- In2Cd3Se6 [R3]: r2SCAN+rVV10 net moment 0.00 μB per atom
- BaN2 [C2/c], (111) surface: DFT (PBEsol) surface energy 0.43 J/m²
- Cu2SiTe3 [Cc]: HSE06 hybrid DFT calculated least direct gap 1.00 eV
- MoZrO5 (110) [C2/c]: r2SCAN meta-GGA surface energy 0.51 J/m²
- IrSr2N2 (001) [I4/mmm]: r2SCAN meta-GGA surface energy 0.75 J/m²
- MnLaSrSbO6 [Pc]: r2SCAN meta-GGA lead of the best altermagnetic order over the best other -0.3 meV per magnetic atom
- YNi5 [P6/mmm], (10-10) surface: r2SCAN meta-GGA surface energy 2.08 J/m²
- Al3Ti10Sb3 [P-62m]: r2SCAN+DMFT at 600 K with a fixed double counting, paramagnetic paramagnet's gap by DMFT 0.0 eV, mass enhancement by DMFT 1.24, electronic heat capacity coefficient γ by DMFT, per formula unit 31.0 mJ/(mol K²), largest instantaneous local moment along one axis by DMFT 1.65 μB, paramagnet's largest lasting local moment along one axis by DMFT 0.18 μB
- HgSO4·H2O [Pna21]: the RPA on the volume (on r2SCAN's orbitals) volume by the RPA 10.50 Å³ per atom
- 8H-carborundum: r2SCAN meta-GGA energy of formation -0.30 eV per atom [experimental value: SiC (cubic, beta, F-43m): formation enthalpy -65.3 kJ/mol, or -0.338 eV/atom (298.15 K)]
- rock-salt lithium bromide: r2SCAN+rVV10 density 3.58 g/cm³, energy above competing phases -927 meV/atom, cohesive energy 3.29 eV/atom [experimental value: density 3.464 g/cm³ (298 K, given as specific gravity), cohesive energy 622.48 kJ/mol (standard enthalpy of atomisation at 298 K)]
- Al5Mn3 (116) [I4/mmm]: r2SCAN meta-GGA surface energy 1.49 J/m²
- Sc4SiS2 [Cmmm]: r2SCAN meta-GGA density 3.18 g/cm³, energy above competing phases 123 meV/atom, cohesive energy 5.21 eV/atom, states at Fermi level 0.51 per eV per atom
- Mn2CuO6 [P-31m]: r2SCAN+U net moment 0.33 μB per atom
- L12 GaFe3: r2SCAN meta-GGA largest atomic moment 2.60 μB, magnetisation 1.75 T, size of the spin polarisation at Fermi level 48 %, lead of parallel spins over the best other order 155 meV per magnetic atom [experimental value: GaFe3 (Fm-3m): ordered moment 2.5 μB (for Fe)]
- Cu6FeO8 [Fm-3m]: r2SCAN+U energy of formation -0.85 eV per atom